DFT results

Q: What does PBE give for the (001) surface of AgAsO2 (C2) (6.3 Å film) (remark: doubtful: it includes the strain energy of another functional's geometry)?
A: The surface energy is 0.34 J m-2.

Task: estimate the PBE result for an Al-on-Sb substitution in rhombohedral Pt<sub>2</sub>Bi<sub>3</sub>Sb (R-3, No. 148) (1 out of 4).
Answer: DOS near E<sub>F</sub> (about ±0.4 eV) 0.406 states/eV per atom

Task: estimate the PBEsol result for the (10-10) surface of hexagonal InGaO3 (P63/mmc) (11.5 Å film).
Answer: surface energy 1.05 J m-2

Q: What does PBE+D3(BJ) give for neutral antisite S on the Te sublattice (next to 3 Sb) in a sheet of GeSb<sub>2</sub>S<sub>2</sub>Te<sub>2</sub> (supercell size: 28 atoms, reference: pure elements)?
A: The ΔE<sub>f</sub> is -0.33 eV.

Q: What does MACE-MPA-0 (machine-learned potential) give for the (100) face of orthorhombic Al<sub>3</sub>As<sub>2</sub>Sb (Imm2, No. 44) (thickness t = 10.3 Å)?
A: The surface energy is 0.58 J m-2.

Q: What does PBE give for monoclinic In<sub>5</sub>GaAs<sub>6</sub> (Cm, No. 8)?
A: The separation of the closest pair of atoms is 2.517 Å.

Q: What does HSE06@PBE give for GeSiC2 (R3m)?
A: The theoretical width of the largest electronic gap close to E<sub>F</sub> is 2.284 eV and the theoretical HOMO-LUMO energy gap ΔE<sub>HL</sub> is 2.284 eV.

Q: What does WC give for the (11-20) face of hexagonal IrCu (P-6m2, No. 187) (thickness t = 8.0 Å) (remark: doubtful: it includes the strain energy of another functional's geometry)?
A: The surface energy is 2.61 J m-2.

Task: estimate the PET-OMat-S (machine-learned potential) result for the (110) surface of GeCo (Pm-3m) (4.1 Å film).
Answer: surface energy 0.74 J m-2

Task: estimate the LDA result for the (001) face of cubic Cu (copper) (Fm-3m, No. 225) (thickness t = 10.7 Å).
Answer: electron work function 4.84 eV
In the lab, the (001) surface of Cu (Fm-3m) shows a work function of 4.59 eV (fcc, single crystal, (001) face).

Q: What does SevenNet-0 (machine-learned potential) give for the (0001) face of ilmenite-type lithium metatantalate (R-3, No. 148) (thickness t = 19.3 Å)?
A: The surface energy is 0.27 J m-2.

Q: What does PET-OMat-S (machine-learned potential) give for orthorhombic V<sub>2</sub>SnMoO<sub>8</sub> (Immm, No. 71)?
A: The atomic volume is 11.3 Å³ per atom.

Q: What does PBEsol give for the (100) face of tetragonal MnGaGe (P4/nmm, No. 129) (thickness t = 3.9 Å) (remark: doubtful: it includes the strain energy of another functional's geometry)?
A: The surface energy is 1.44 J m-2.

Task: estimate the WC result for the (110) surface of VFeSb (F-43m) (4.1 Å film) (remark: doubtful: it includes the strain energy of another functional's geometry).
Answer: surface energy 1.99 J m-2

Q: What does PET-MAD-S 1.6 (machine-learned potential) give for cubic Nb<sub>3</sub>WC<sub>4</sub> (Pm-3m, No. 221)?
A: The shear modulus (VRH average) is 138.5 GPa, the E<sub>Hill</sub> is 356.2 GPa and the NbC–WC mixing energy (Fm-3m endmembers as reference) is -7.213 meV per atom.

Task: estimate the LDA result for the (0001) surface of Mg3Au (P63/mmc) (12.9 Å film).
Answer: DOS near E<sub>F</sub> (about ±0.2 eV) 0.317 states/eV per atom

Q: What does PBEsol give for cubic NbV (Pm-3m, No. 221)?
A: The ρ is 7.822 g/cc, the ⟨d<sub>NN</sub>⟩ is 2.707 Å, the cell parameter a is 3.126 Å, the average bond length from V to its 8 closest atoms is 2.707 Å and the average bond length from Nb to its 8 closest atoms is 2.707 Å.

Task: estimate the PBEsol result for a neutral N vacancy (next to 6 Sc) in Sc2InN3 (P-3m1) (24-atom cell).
Answer: average outward displacement of the defect's nearest neighbors 0.064 Å and max. displacement of host atoms 0.064 Å

Task: estimate the PET-OMat-S (machine-learned potential) result for rhombohedral ordered AlP<sub>0.5</sub>As<sub>0.5</sub> (R3m, No. 160).
Answer: softest optical mode frequency at q = 0 (negative if unstable) 86.56 cm^-1

Q: What does PW91 give for the (010) face of monoclinic Sn<sub>2</sub>GeSeTe<sub>2</sub> (P2<sub>1</sub>/m, No. 11) (thickness t = 4.3 Å) (remark: doubtful: it includes the strain energy of another functional's geometry)?
A: The surface energy is 0.21 J m-2.

Task: estimate the r²SCAN result for monoclinic NaSbO<sub>2</sub> (sodium metaantimonite) (C2/c, No. 15).
Answer: cell parameter a 7.512 Å, b 7.527 Å and c 5.543 Å

Q: What does PBE give for a neutral S vacancy in MnS (I-4m2) (under +2% of biaxial strain in the (001) plane, 32-atom cell)?
A: The total magnetic moment per cell is 0.000 μB and the largest atomic spin magnetic moment is 4.151 μB.

Q: What does PBE+D3(BJ) give for the neutral O interstitial in trigonal TiS<sub>2</sub> (titanium disulphide) (P-3m1, No. 164) (27-atom simulation cell, S-rich chemical potentials)?
A: The ΔE<sub>f</sub> is -0.32 eV.

Task: estimate the PBEsol result for face-centered cubic elemental ruthenium.
Answer: DOS near E<sub>F</sub> (about ±0.4 eV) 1.061 states/eV per atom, isotropically averaged Drude plasma energy 10.67 eV and ρ × λ (directional average) 3.490 10⁻¹⁶ Ω m²
Experimentally, Ru (P63/mmc) has a product of resistivity and mean free path of 5.06 10⁻¹⁶ Ω m² (film, by Fuchs' model, Fuchs-Sondheimer fit of resistivity against thickness).

Task: estimate the MACE-MPA-0 (machine-learned potential) result for La2Ni2Ga3Al (Cmmm).
Answer: shear modulus (VRH average) 40.77 GPa and E<sub>Hill</sub> 103.6 GPa

Q: What does PBE+D3(BJ) give for an As-on-Te substitution in rhombohedral ordered InTe<sub>0.25</sub>Se<sub>0.25</sub>S<sub>0.5</sub> (R3m, No. 160) (1 out of 4)?
A: The cell parameter a is 3.984 Å, the c is 49.84 Å, the ⟨d⟩ from the doped site to its 3 NNs is 2.648 Å and the relative change in volume per atom is -1.678 %.

Q: What does revPBE give for the (10-10) face of hcp aluminium (P6<sub>3</sub>/mmc, No. 194) (thickness t = 7.4 Å)?
A: The surface energy is 0.75 J m-2.
When Al (Fm-3m) is measured, the mean surface energy is 1.14 J/m² (at 23-32% of melting temperature, possibly oxidized surface, void annealing).

Task: estimate the PBE result for the (11-20) face of trigonal TiGeCSi (P3m1, No. 156) (thickness t = 3.6 Å) (remark: doubtful: it includes the strain energy of another functional's geometry).
Answer: surface energy 1.05 J m-2

Q: What does HSE06 give for a two-dimensional structure of Si<sub>6</sub>As<sub>5</sub>P?
A: The theoretical band gap is 2.21 eV.

Q: What does PET-OMAD-S (machine-learned potential) give for a Ta-on-Mo substitution in tetragonal ordered W<sub>0.5</sub>Mo<sub>0.5</sub>O<sub>3</sub> (P4cc, No. 103) (1 out of 4)?
A: The substitution energy E<sub>sub</sub> is -1.57 eV.

Q: What does r²SCAN+rVV10 give for a two-dimensional structure of monoclinic ordered Sn<sub>0.5</sub>Ge<sub>0.5</sub>Bi<sub>2</sub>S<sub>4</sub> (C2/m, No. 12) (1 monolayer) (remark: doubtful: it includes the strain energy of another functional's geometry)?
A: The formation enthalpy is -0.40 eV per atom.

Q: What does PET-MAD-S 1.6 (machine-learned potential) give for the (0001) face of hexagonal tantalum disilicide (thickness t = 4.4 Å)?
A: The surface energy is 2.29 J m-2.